Simulation summary

Calculations on PdLaKO₃ in C2/m, no. 12 (biaxially strained by +1.6% in the (010) plane, cell otherwise fixed) with PBE (remark: doubtful) yield a mh* (harmonic average over directions) of 3.295 mₑ.

Calculations on Zn₂SSe in P3m1, no. 156 (biaxially strained by +1.6% in the (0001) plane, cell otherwise fixed) with PBEsol yield a mh* (harmonic average over directions) of 0.325 mₑ, an E_strain of 4.905 meV per atom and an avg. in-plane stress (+ = tension) of 2.504 GPa.

Calculations on thenardite (Na₂SO₄) with rSCAN (remark: doubtful) yield a mh* (harmonic average over directions) of 4.156 mₑ.

Calculations on alpha-PbCsBr₃ (uniaxial strain ε = -2.4% along [110]) with rSCAN yield a mh* (harmonic average over directions) of 0.192 mₑ. When unstrained PbCsBr3 (Pnma) is measured, the hole mass is 0.26 m_e (angle-resolved photoelectron spectroscopy).

With GFN1-xTB (tight binding), we obtain for ReW₂NbS₈ in Pmm2, no. 25 ([001] axis strained by +1.6%, remaining dimensions unchanged) (remark: doubtful: it relaxed to a cell whose proportions differ from the given one's by over 8%) a mh* (harmonic average over directions) of 0.650 mₑ, an E_strain of 2.129 meV per atom and a uniaxial normal stress (compression negative) of 2.528 GPa.

Calculations on Al₃Sc₅N₈ in R3̄m, no. 166 with r2SCAN yield a mh* (harmonic average over directions) of 0.449 mₑ.

Calculations on hexagonal BaTiO3 in P63/mmc (+1% uniaxial strain along [0001]) with PBE yield a mh* (harmonic average over directions) of 3.229 mₑ, an E_strain of 1.072 meV per atom and a uniaxial normal stress (compression negative) of 2.517 GPa.

With PBEsol, we obtain for AgHgAsS3 in Cc (-4.5% biaxial strain in the (001) plane, other dimensions held) (remark: doubtful) a mh* (harmonic average over directions) of 0.572 mₑ.

Calculations on Al₂GaScN₄ in Cm, no. 8 (uniaxial strain ε = -3% along [010]) with r2SCAN yield a mh* (harmonic average over directions) of 1.158 mₑ, an E_strain of 9.406 meV per atom and a uniaxial normal stress (compression negative) of -8.680 GPa.

Calculations on Ga₂InScO₆ in R3, no. 146 with PBE (remark: doubtful) yield a mh* (harmonic average over directions) of 2.019 mₑ.

With rev-vdW-DF2, we obtain for ScGeBi₃Se₇ in P3m1, no. 156 a mh* (harmonic average over directions) of 0.315 mₑ.

With PBEsol, we obtain for As₂FeAlO₆ in R3m, no. 160 (remark: doubtful) a mh* (harmonic average over directions) of 2.401 mₑ.

Calculations on Ge3HfO8 in C2/m with r2SCAN yield a mh* (harmonic average over directions) of 1.516 mₑ.

With PW91, we obtain for AgAsNF in R3m a mh* (harmonic average over directions) of 0.928 mₑ.

Calculations on B2HfO5 in P21/c (+6.75% shear strain between [001] and [010]) with PBE (remark: doubtful) yield a mh* (harmonic average over directions) of 3.687 mₑ.

Calculations on LiKO₈I₂ in R3̄m, no. 166 (at p = 7.5 GPa) with GLLB-SC (remark: doubtful) yield a mh* (harmonic average over directions) of 2.113 mₑ.

Calculations on a two-dimensional structure of MgP₂SnS₆ (strained +0.8% along both in-plane axes) with GLLB-SC yield a mh* (harmonic average over directions) of 0.928 mₑ.

Calculations on VTaSe₅ in Pm, no. 6 with r2SCAN (remark: doubtful) yield a mh* (harmonic average over directions) of 2.327 mₑ.

With PBE, we obtain for CsTlIBr in P4/mmm a mh* (harmonic average over directions) of 0.608 mₑ, an isotropic shear modulus μ (Hill approximation) of 4.98 GPa and a Hill Young's modulus EH of 13.00 GPa.

Calculations on ZnHgCd₂Se₄ in P3m1, no. 156 with r2SCAN+rVV10 yield a mh* (harmonic average over directions) of 0.168 mₑ.

With optB88-vdW, we obtain for Ruddlesden–Popper Zr₂Ba₃O₇ (+4.5% shear deformation between [110] and [001]) a mh* (harmonic average over directions) of 1.365 mₑ, an E_strain of 5.867 meV per atom and a shear stress of 2.687 GPa.

Calculations on ZnMgCl₄ in P4̄m2, no. 115 (uniaxial strain ε = -1% along [110]) with r2SCAN+D3(BJ) (remark: doubtful) yield a mh* (harmonic average over directions) of 1.971 mₑ.

Calculations on PbSiCl₆ in P312, no. 149 with PBE+D3(BJ) (remark: doubtful) yield a mh* (harmonic average over directions) of 2.795 mₑ.

Calculations on CaBaF₄ in R3̄m, no. 166 (+1.5% equibiaxial strain in (112̄0)) with PBE (remark: doubtful) yield a mh* (harmonic average over directions) of 3.639 mₑ.

Calculations on cubic WO₃ (+0.5% equibiaxial strain in (001)) with r2SCAN (remark: doubtful) yield a mh* (harmonic average over directions) of 1.670 mₑ.

With LDA, we obtain for LiAgCl2 in R-3m a mh* (harmonic average over directions) of 0.876 mₑ, an isotropic shear modulus μ (Hill approximation) of 14.33 GPa, a Hill Young's modulus EH of 39.13 GPa, a stiffness matrix element C11 of 65.07 GPa and a stiffness matrix element C12 of 31.71 GPa.

With PBEsol, we obtain for Al₂PAs in F4̄3m, no. 216 a mh* (harmonic average over directions) of 0.280 mₑ and an energy relative to the ordered R3m structure of -0.001 meV per atom.

With r2SCAN, we obtain for Mn₃CdSe₄ in P3m1, no. 156 a mh* (harmonic average over directions) of 0.302 mₑ and a largest single-site spin moment (m_max) of 4.493 μB.

With PBE, we obtain for Zn₃Cd₃S₄Se₂ in P3m1, no. 156 (-3% equibiaxial strain in (0001)) a mh* (harmonic average over directions) of 0.380 mₑ, an E_strain of 15.08 meV per atom and an avg. in-plane stress (+ = tension) of -3.249 GPa.

With SCAN, we obtain for AlInN₂ in P6̄m2, no. 187 (at p = 8 GPa) a mh* (harmonic average over directions) of 0.589 mₑ.

With LDA, we obtain for ScCsRb₂F₆ in I4/m, no. 87 (-2.4% equibiaxial strain in (110)) (remark: doubtful) a mh* (harmonic average over directions) of 2.671 mₑ.

Calculations on a two-dimensional structure of GeSb₂Te₄ with LDA yield a mh* (harmonic average over directions) of 0.214 mₑ.